Simulation summary

Y4As2Se3 in #187
functional: MACE-MPA-0+D3(BJ) (machine-learned potential)
ΔH_f: -1.4 eV per atom

NaV2O5 (sodium vanadium oxide) in #59
functional: HSE03
calculated bandgap: 1.0 eV
experiment: optical gap = 0.9 eV (single crystal, 300 K, ellipsometry)

Ba2ZrNbO6 (barium zirconium niobium oxide) in #225
functional: DFT (PBEsol)
lowest optical phonon frequency at Γ (imaginary shown as negative): 115.7 cm⁻¹

SnGeO4 in I-4m2, -1.2% uniaxial strain along [001]
functional: rigid-ion Morse (force field)
average volume per atom: 12 A^3/atom

InGaN2 (indium gallium nitride) in #156, +2.4% equibiaxial strain in (0001), other strain components zero
functional: GFN1-xTB (tight binding)
strain energy per atom: 9.899 meV atom⁻¹
mean in-plane stress σ_∥ (positive = tensile): 4.221 GPa

Ca3FeN3 (calcium iron nitride) in #176, (0001)-plane biaxial strain: -0.5%
functional: AM05
DOS near E_F (about ±0.4 eV): 0.331 states/eV per atom
max. atomic spin moment m_s: 1.723 μB

Zr4S3Se5 in P3m1, on the lattice of Pt4S3Se5
functional: r2SCAN meta-GGA
calculated bandgap: 0.0 eV

In in P63/mmc
functional: DFT (PBEsol)
density: 7.432 g/cm³
⟨d_NN⟩: 3.275 angstrom
unit cell dimension a: 3.275 angstrom
c: 11.04 angstrom
average of the 12 shortest interatomic distances from the In site: 3.311 angstrom
experiment: In (face-centred tetragonal, I4/mmm): density = 7.3 g/cm³ (293.2 K)

B2 CoGa in #221
functional: optB86b-vdW
DOS near E_F (about ±0.2 eV): 0.609 states/eV per atom
mean carrier speed at the Fermi energy: 2.603 10⁵ m/s

ZrS2, sheet
functional: DFT-LDA
valence band maximum below the vacuum level: 6.5 eV

antimony arsenide in #160, +1.5% [11-20]/[0001] shear strain
functional: SevenNet-l3i5 (machine-learned potential)
strain energy per atom: 0.385 meV atom⁻¹
shear stress τ: 0.305 GPa

La3YO6 (lanthanum yttrium oxide) in #148
functional: DFT (PBE)
electron effective mass m*: 0.60 m₀

ferroelectric sodium nitrite
functional: DFT (PBEsol)
electron effective mass m*: 2.84 m₀

NiCu2Ti in F-43m
functional: DFT (PBE)
average volume per atom: 13 A^3/atom

LuLaTe6 (lutetium lanthanum telluride), two-dimensional structure, +1.5% equibiaxial in-plane strain
functional: DFT (PBE)
remark: doubtful
DOS near E_F (about ±0.2 eV): 0.298 states/eV per atom

barium zinc fluoride in #166, at a pressure of 5 GPa
functional: PBE+D3(BJ)
average volume per atom: 14 A^3/atom
experiment: BaZnF4 (Cmc21) at ambient pressure: volume = 14.93 Å³/atom (290 K, diffraction)

HfSi2O6 in C222
functional: DFT (PBE)
average volume per atom: 17 A^3/atom

aluminum niobate in #14, at a pressure of 3 GPa
functional: DFT (PBEsol)
average volume per atom: 9 A^3/atom

Cd5Se2Te3 in #119, at a pressure of 1 GPa
functional: bond-order (force field)
average volume per atom: 31 A^3/atom

MnFe4Co3 in Pm, -1.5% uniaxial strain along [001], other dimensions held
functional: DFT-LDA
calculated bandgap: 0.0 eV

WSSe, two-dimensional structure
functional: HSE06@PBE
electron affinity (EA): 3.4 eV

α-SnSe in Pnma, +2.25% shear strain between [001] and [100]
functional: DFT (PBE)
hole effective mass (harmonic mean over directions): 0.276 m₀
experiment: unstrained SnSe (orthorhombic, Pnma): hole mass = 0.15 m_e (density-of-states)

CdAuP3 (cadmium gold phosphide) in #12, (010)-plane biaxial strain: -2%
functional: PBE+D3(BJ)
electronic density of states at the Fermi level N(E_F): 0.221 states/eV per atom

Al3GaO6 (aluminum gallium oxide) in #146
functional: MACE-MPA-0+D3(BJ) (machine-learned potential)
average volume per atom: 9 A^3/atom

HfNb3N4 (hafnium niobium nitride) in #221
functional: PET-OMAD-S (machine-learned potential)
Voigt–Reuss–Hill shear modulus: 158.3 GPa
E_Hill: 405.7 GPa
elastic modulus C11: 645.8 GPa
elastic modulus C12: 140.5 GPa
elastic modulus C44: 114.8 GPa

InSbSeTe2 in #44, (001)-plane biaxial strain: +1.2%
functional: DFT (PBEsol)
distance from In to its farthest first-shell neighbor: 3.171 angstrom
out-of-plane strain ε_⊥ for the (001) orientation: -1.062 %

Au-Mn compound AuMn in #221
functional: PW91
remark: not the ground state
average volume per atom: 17 A^3/atom

LaNbO3 in Pm-3m
functional: DFT (PBEsol)
lowest optical phonon frequency at Γ (imaginary shown as negative): 32.32 cm⁻¹

Cs2GeSe3 in #12
functional: MACE-MPA-0+D3(BJ) (machine-learned potential)
ΔH_f: -0.9 eV per atom

AlBP2 in C2/m, at 2 GPa
functional: DFT (PBEsol)
DOS near E_F (about ±0.2 eV): 0.248 states/eV per atom

Ag-In compound AgIn in #187, fixed AgAl cell
functional: DFT (PBE)
DOS near E_F (about ±0.2 eV): 0.204 states/eV per atom
mean carrier speed at the Fermi energy: 12.09 10⁵ m/s

rubidium azide in #123
functional: DFT-LDA
electron effective mass m*: 0.60 m₀